Calculated properties

PBE+D3(BJ) predicts that TiReSe4 (space group P-6m2) has a volume of 20.2 Å³ per atom.
LDA gives orthorhombic B4N3P (space group Imm2) an electron effective mass of 0.32 electron masses.
r²SCAN gives tetragonal HfGeO4 (hafnium germanate) (space group P-4m2) a theoretical smallest direct gap of 1.381 eV.
r²SCAN predicts that Si5C3 (space group P-43m) (+3% biaxial strain in the (001) plane, other dimensions held) has a theoretical band gap of 0.00 eV.
r2SCAN+D3(BJ) predicts that 1T-platinum(IV) sulfide has a volume of 18.5 Å³ per atom. In experiments on PtS2 (P-3m1), the volume is 18.26 Å³/atom (diffraction).
LDA gives trigonal MgZn2S3 (magnesium zinc sulfide) (space group P3m1) a formation energy of -1.09 eV per atom.
rev-vdW-DF2 predicts that hexagonal ClGa2Sb (space group P-6m2) (0.5 GPa) has a lattice constant a of 3.622 Å, a lattice constant c of 19.34 Å, a density of 4.483 g/cm³, a mean distance to the nearest neighbour of 2.614 Å, a shortest distance from Cl to its first shell of neighbours of 2.639 Å and a longest distance from Cl to its first shell of neighbours of 2.639 Å.
SevenNet-l3i5 (machine-learned potential) predicts that tetragonal Y2PtZn intermetallic (space group P4/mmm) (+0.5% biaxial strain parallel to (001)) (remark: without LO-TO splitting) has a highest zone-center phonon of 175 cm⁻¹.
SevenNet-0 (machine-learned potential) predicts that rhombohedral MgSnO3 (magnesium metastannate) (space group R32) has a volume of 11.7 Å³ per atom.
GGA-PBE predicts that monoclinic TaNbV2N4 (tantalum niobium vanadium nitride) (space group Pm) (-0.75% axial strain in the [100] direction) has a volume of 9.8 Å³ per atom.
HSE06 predicts that w-BN (space group P63mc) has a theoretical band gap of 6.57 eV. When BN (hexagonal, P63/mmc) is measured, the band gap is 5.97 eV (single crystal).
GGA-PBEsol gives MnP-type nickel monosilicide (3 GPa) a lattice constant a of 5.088 Å, a lattice constant b of 3.344 Å, a lattice constant c of 5.463 Å, a density of 6.201 g/cm³, a mean distance to the nearest neighbour of 2.257 Å and a shortest distance from Ni to its first shell of neighbours of 2.257 Å. In experiments on NiSi (B31 (MnP type), Pnma) at ambient pressure, the density is 5.86 g/cm³. In experiments on NiSi (Pnma), a = 5.18, b = 3.34, c = 5.62 Å (diffraction, on the paper's own axes).